Calculated properties

AgAuCl₄ [C2/c, No. 15] by r2SCAN and r2SCAN+rVV10 -> ion-clamped dielectric constant 4.74, lattice contribution to the permittivity ε_latt 1.91, n 2.18, birefringence magnitude 0.418, normal-incidence reflectance below the band gap 0.137, clamped-ion polarisability 19.1 Å³ per formula unit
Ba3Ga3NbSi2O14 [P321] by DFT-HSE06 -> ion-clamped dielectric constant 3.24, n 1.80, birefringence magnitude 0.047, normal-incidence reflectance below the band gap 0.082, clamped-ion polarisability 33.5 Å³ per formula unit
As₄O₉Y₂ [P1̄, No. 2] by DFT-r2SCAN -> ion-clamped dielectric constant 3.83, lattice contribution to the permittivity ε_latt 7.92, n 1.96, birefringence magnitude 0.082, normal-incidence reflectance below the band gap 0.105, clamped-ion polarisability 25.7 Å³ per formula unit
Ga₂MnSTe₃ [P1, No. 1] by r2SCAN+rVV10 and PBEsol+U -> ion-clamped dielectric constant 8.89, lattice contribution to the permittivity ε_latt 2.75, n 2.98, birefringence magnitude 0.181, normal-incidence reflectance below the band gap 0.248, clamped-ion polarisability 34.7 Å³ per formula unit
CsF₆Nb [R3̄, No. 148] by DFT-r2SCAN -> ion-clamped dielectric constant 2.19, lattice contribution to the permittivity ε_latt 3.69, n 1.48, birefringence magnitude 0.021, normal-incidence reflectance below the band gap 0.038, clamped-ion polarisability 9.85 Å³ per formula unit
β-CCuNS [P6₃mc, No. 186] by DFT-r2SCAN -> ion-clamped dielectric constant 4.59, lattice contribution to the permittivity ε_latt 0.71, n 2.14, birefringence magnitude 0.563, normal-incidence reflectance below the band gap 0.132, clamped-ion polarisability 8.82 Å³ per formula unit
spinel Cr₂MnS₄ by r2SCAN and HSE06 -> ion-clamped dielectric constant 7.38, lattice contribution to the permittivity ε_latt 2.67, n 2.72, birefringence magnitude 0.000, normal-incidence reflectance below the band gap 0.213, clamped-ion polarisability 20.9 Å³ per formula unit
CrInMgS₄ [Imma, No. 74] by r2SCAN and PBEsol+U -> ion-clamped dielectric constant 7.22, lattice contribution to the permittivity ε_latt 4.42, n 2.69, birefringence magnitude 0.148, normal-incidence reflectance below the band gap 0.209, clamped-ion polarisability 23.3 Å³ per formula unit
C₁₆H₁₂CoN₈ [P1̄, No. 2] by r2SCAN+rVV10 and HSE06 -> ion-clamped dielectric constant 3.03, lattice contribution to the permittivity ε_latt 0.85, n 1.74, birefringence magnitude 0.551, normal-incidence reflectance below the band gap 0.073, clamped-ion polarisability 37.3 Å³ per formula unit
BiMg₂O₆Sb [R3, No. 146] by DFT-r2SCAN -> ion-clamped dielectric constant 4.44, lattice contribution to the permittivity ε_latt 12.6, n 2.11, birefringence magnitude 0.002, normal-incidence reflectance below the band gap 0.127, clamped-ion polarisability 15.4 Å³ per formula unit
SrGaAlS4 [P4/nbm] by DFT-HSE06 -> ion-clamped dielectric constant 4.41, n 2.10, birefringence magnitude 0.164, normal-incidence reflectance below the band gap 0.126, clamped-ion polarisability 21.2 Å³ per formula unit
rhombohedral perovskite AlLaO₃ by DFT-HSE06 -> ion-clamped dielectric constant 4.18, n 2.04, birefringence magnitude 0.010, normal-incidence reflectance below the band gap 0.118, clamped-ion polarisability 6.70 Å³ per formula unit; vs lab value: electronic permittivity = 4.51 (perovskite, single crystal, FTIR reflectivity with factorized TO-LO fit), refractive index = 2 (at 1240 nm, spectroscopic ellipsometry)
BS₃Sm [Pna2₁, No. 33] by DFT-r2SCAN -> ion-clamped dielectric constant 6.22, lattice contribution to the permittivity ε_latt 7.49, n 2.49, birefringence magnitude 0.097, normal-incidence reflectance below the band gap 0.183, clamped-ion polarisability 15.1 Å³ per formula unit
thenardite-type Cd₂O₄Si by DFT-r2SCAN -> ion-clamped dielectric constant 3.67, lattice contribution to the permittivity ε_latt 7.11, n 1.92, birefringence magnitude 0.072, normal-incidence reflectance below the band gap 0.099, clamped-ion polarisability 9.85 Å³ per formula unit; vs lab value: size of the birefringence = 0.014 (at 589 nm)
F₆SnZr [Fm3̄m, No. 225] by DFT-HSE06 -> ion-clamped dielectric constant 2.21, n 1.49, birefringence magnitude 0.000, normal-incidence reflectance below the band gap 0.038, clamped-ion polarisability 11.8 Å³ per formula unit
monoclinic InNbO₄ by DFT-HSE06 -> ion-clamped dielectric constant 4.54, n 2.13, birefringence magnitude 0.098, normal-incidence reflectance below the band gap 0.130, clamped-ion polarisability 9.37 Å³ per formula unit